Computed values

zinc tungsten oxide [P2/c, no. 13] by Boltzmann equation in r²SCAN => off-diagonal fraction κOD/κL at room temperature (BTE, r2SCAN) 8.40 %, maximum-to-minimum directional phonon thermal conductivity ratio at room temperature from the r²SCAN functional 2.48, lattice thermal conductivity along the least conductive direction at room temperature (r2SCAN) 2.59 W/(m·K), mean fractional phonon linewidth ⟨Γ/ω⟩ at room temperature from r²SCAN 2.5 %, r2SCAN BTE lattice thermal conductivity at room temperature, averaged over x, y and z 4.37 W/(m·K); vs lab value: thermal conductivity 4.54 W/(m K) (along c, 300 K, steady-state longitudinal heat flow)
stannic oxide [I-42d, no. 122] by HSE06 with spin-orbit coupling => electron density-of-states effective mass on the n side 0.50 m_e, calculated Eg^dir − Eg 0.00 eV
Sr3MgGeN4 [Pnna, no. 52] by r²SCAN => BTE-calculated LTC along the a axis at room temperature using r2SCAN 3.99 W/(m·K), phonon thermal conductivity along b at room temperature from r²SCAN Boltzmann transport calculations 4.06 W/(m·K), c-axis lattice thermal conductivity at room temperature from the Boltzmann transport equation with r2SCAN 3.16 W/(m·K), mean free path above which phonons carry half of the heat at room temperature (Boltzmann transport, r²SCAN) 41.2 nm, average lattice thermal conductivity κL at room temperature without isotope scattering (Boltzmann transport equation, r2SCAN) 3.82 W/(m·K), four-phonon scattering fraction for heat-carrying modes at room temperature from the Boltzmann transport equation with r2SCAN 4.0 %
TaBO4 [I41/amd] by phonons at Γ and the response to a field (r²SCAN) => static permittivity entered in the AMSET transport calculation 14.3, effective polar-optical-phonon (POP) energy 90 meV
Ti6Ge3As2 [Ibam, no. 72] by r²SCAN => ρ(300 K) for 8 nm × 8 nm wire (r2SCAN, SOC-corrected where applicable) 118.8 uOhm cm, Drude momentum relaxation time of electrons at room temperature in r2SCAN, with any spin-orbit coupling correction included 8.3 fs, r2SCAN Ziman electron-phonon resistivity at 77 K, SOC-corrected where applicable 23.67 uOhm cm, bare plasma frequency from the r2SCAN functional, after any correction for spin-orbit effects 1.93 eV, phonon-limited TCR at room temperature (r2SCAN, including any SOC correction) 0.368 % per K, resistivity along the most resistive direction divided by that along the least resistive (r²SCAN, any spin-orbit correction included) 3.04
ZnBe3Te4 [I-42m, no. 121], temperature: 300 by r²SCAN => c-axis lattice thermal conductivity at room temperature from the Boltzmann transport equation with r2SCAN 20.14 W/(m·K)
NaLaMgWO6 [C2/m] by HSE => calculated direct gap Eg^dir 4.75 eV, calculated band-gap energy (incl. SOC) 4.65 eV, ρ 6.45 g cm⁻³, energy above the convex hull of competing phases -7 meV atom⁻¹
LiPrAg2P2 [P-3m1, no. 164] by r²SCAN+rVV10 => ΔEf -0.8 eV per atom
Li8SrAl4 [I4/mmm, no. 139] by r²SCAN => transport spin polarization (negative if minority spins dominate) 0.00 %, minimum directional plasma frequency 3.88 eV, maximum directional plasma frequency ωp,max 5.24 eV, product of bulk resistivity and electron mean free path 17.9 10⁻¹⁶ Ω m², resistivity–mean free path product along the most favorable axis 13.0 10⁻¹⁶ Ω m², worst-axis ρλ product 22.2 10⁻¹⁶ Ω m²
α-MnMoO4-type chromium orthovanadate by r²SCAN => magnetization M 0.0 μB per atom
FeSiB [Cmcm, no. 63] by r²SCAN => mean atomic volume 10 A^3/atom
KTlSiSe3 [C2/m, no. 12] by r²SCAN+rVV10, averaged at 300 K => average effective mass of holes 1.13 m_e
Ga3VO7 [R3m], temperature: 300 by Boltzmann equation in the hybrid HSE06 => mean phonon thermal conductivity at room temperature from Boltzmann transport with the HSE06 hybrid functional 4.94 W/(m·K), smallest eigenvalue of κ_lat (HSE06, phonon BTE, T = 300 K) 4.61 W/(m·K), ratio of maximum to minimum directional lattice thermal conductivity at room temperature from the Boltzmann transport equation with HSE06 1.11, mean frequency-normalised phonon linewidth at room temperature from HSE06 Boltzmann transport 3.10 %, coherence fraction κC/κL at room temperature (HSE06, BTE) 9.00 %
La2InTe [R-3m, no. 166] by r²SCAN, at 300 K with vibrations => r2SCAN volume at room temperature including vibrational effects 35.42 A^3/atom
zinc-blende gallium(III) nitride [F-43m, no. 216], temperature: 300, mass of: N, mass: 31.0 by Boltzmann equation in the hybrid HSE06, with N's mass set to 31 => average lattice thermal conductivity at room temperature from the Boltzmann transport equation (HSE06, mass of one element changed) 134.38 W/(m·K), lattice thermal conductivity along the most conductive direction at room temperature from the Boltzmann transport equation (HSE06, atomic mass of one element changed) 134.38 W/(m·K), smallest principal value of the HSE06 BTE lattice thermal conductivity tensor at room temperature with the mass of one element artificially altered 134.38 W/(m·K), κL,max/κL,min at room temperature (HSE06 phonon BTE, mass of one element altered) 1.00, average isotopically pure lattice thermal conductivity at room temperature (BTE, HSE06, atomic mass of one element changed) 142.60 W/(m·K), average fractional linewidth Γ/ω at room temperature from the HSE06 phonon BTE with a fictitious mass for one atomic species 0.30 %
Cu2InBS4 [I-4, no. 82] by r²SCAN => pressure coefficient dν/dP of the highest optical mode at Γ 8.43 cm⁻¹ per GPa, Gruneisen parameter of the highest-frequency Gamma-point phonon 1.33, pressure slope dν/dP of the highest-wavenumber Raman band 8.43 cm⁻¹ per GPa, minimum Grüneisen parameter of zone-center modes above 50 cm⁻¹ 0.43, bulk modulus under hydrostatic pressure 92 GPa, highest zone-centre vibrational wavenumber excluding the longitudinal-optical (LO) shift 583 1/cm